Simulation summary

According to PET-OMat-S (machine-learned potential), Sr2TiNbO6 [No. 123] (-3% biaxial strain in the (001) plane) has a volume of 12.5 A^3/atom. At the MS2 level, iron arsenide [No. 194] (started as P63/mmc) (remark: doubtful: it includes the strain energy of another functional's geometry) shows a formation enthalpy of -0.14 eV atom⁻¹. Measurements on FeAs (westerveldite, Pnma) find a formation enthalpy of -43.51 kJ/mol (298.15 K). According to DFT-LDA, KYSn2O6 [Fm-3m] (remark: doubtful: it includes the strain energy of another functional's geometry) has a structural energy difference relative to the Amm2 form of 181.8 meV per atom. According to AM05, AuIn2 [No. 164] has a volume of 22.5 A^3/atom. As measured, AuIn2 (Fm-3m) has a volume of 22.91 Å³/atom (diffraction). At the GGA-PBE level, V2Ag4GaSi [No. 166] shows a net magnetization of 0.59 Bohr magnetons per atom. At the PBE+D3(BJ) level, CdI2-type magnesium iodide (+2.4% biaxial strain in the (0001) plane, other dimensions held) (remark: without LO-TO splitting) shows a top zone-centre optical mode of 252 cm^-1. At the PET-OMAD-S (machine-learned potential) level, TiVGe2Si2 [No. 22] (-0.8% uniaxial strain along [100]) shows a volume of 13.9 A^3/atom. At the DFT-LDA level, wurtzite gallium arsenide [No. 186] (-0.75% uniaxial strain along [11-20]) shows a m_e* of 0.03 m_0. As measured, unstrained GaAs (zincblende, F-43m) has an electron mass of 0.068 m_e (300 K). At the PET-OMAD-S (machine-learned potential) level, GaAlSb2 [No. 160] (-2.4% biaxial strain in the (0001) plane) (remark: without LO-TO splitting) shows a top zone-centre optical mode of 324 cm^-1. According to GGA-PBEsol, BaSrZr2O6 [No. 44] (-3% biaxial strain in the (010) plane, other dimensions held) has a mean nearest-neighbour (NN) spacing of 2.139 angstrom, a minimum distance from Ba to its nearest neighbors of 2.570 angstrom and a distance from Ba to its farthest first-shell neighbor of 3.128 angstrom. According to GGA-PBEsol, Li2TaNbO6 [No. 146] (+0.75% biaxial strain in the (11-20) plane) has a direction-averaged hole mass m_h (harmonic mean) of 1.937 m_0, an E_strain of 0.782 meV per atom and an avg. in-plane stress (+ = tension) of 1.971 GPa. According to revTPSS, PbSi3 [P2/m] has a density of states within about 0.2 eV of the Fermi energy of 0.103 states/eV per atom. According to B3PW91, Y2GaScAs4 [P3m1] (at 3 GPa) (remark: doubtful: the step to a band edge, which was taken from another method's bands, may not hold here) has a computed lowest direct bandgap of 0.821 eV. At the GW (G₀W₀@PBE) level, Ge2SSe [No. 11] (-1.6% uniaxial strain along [100]) shows a computed E_gap of 1.11 eV. Experimentally, unstrained Ge2SSe (alloy, Pnma) has a band gap of 1.28 eV (optical absorption). At the AM05 level, RuNiGe2 [No. 4] (remark: doubtful) shows a density of states within about 0.2 eV of the Fermi energy of 0.212 states/eV per atom. At the HSE06@PBE level, ReO3-type aluminum fluoride (started as Pm-3m) shows a computed E_gap of 9.78 eV. As measured, AlF3 (R-3c) has a band gap of 11.0 eV (approximate value). At the PET-OMAD-S (machine-learned potential) level, Ga2In3AlN6 [No. 38] shows a formation enthalpy of -0.09 eV atom⁻¹. According to PBE+D3, AgO4I [No. 121] (+2.4% biaxial strain in the (001) plane, other dimensions held) has a computed E_gap of 0.17 eV. When unstrained AgO4I (I41/a) is measured, the band gap is 1.69 eV (direct). At the r²SCAN level, β-tin nitride [No. 176] (remark: doubtful: the gap is so narrow that the bands may be inverted) shows a direction-averaged hole mass m_h (harmonic mean) of 2.660 m_0. According to GLLB-SC, a sheet of BiSb3Se3Te3 has a computed lowest direct bandgap of 1.432 eV. At the r²SCAN level, Y3GeN3O2 [No. 42] (+1.5% biaxial strain in the (001) plane) shows a direction-averaged hole mass m_h (harmonic mean) of 1.010 m_0, an E_strain of 5.420 meV per atom and an avg. in-plane stress (+ = tension) of 4.742 GPa. At the optB88-vdW level, MgZnO2 [No. 156] (P3m1 order with 17% unlike pairs) shows a volume of 12.2 A^3/atom. At the GGA-PBEsol level, beta′-CdAg (on the lattice of MgAg) shows a mean nearest-neighbour (NN) spacing of 2.844 angstrom and a mean Cd-site bond distance (CN = 8) of 2.844 angstrom. At the AM05 level, La5AlO9 [No. 156] shows a formation enthalpy of -3.19 eV atom⁻¹.